[WC] InAlSb2 (space group R-3m): theoretical band gap = 0.00 eV
[PBE+D3(BJ)] ordered Mg₀.₅Zn₀.₅O (space group No. 156), -1% uniaxial strain along [0001]: theoretical band gap = 1.83 eV; vs observed: Mg0.5Zn0.5O (alloy, P63mc): band gap = 4.5 eV (film)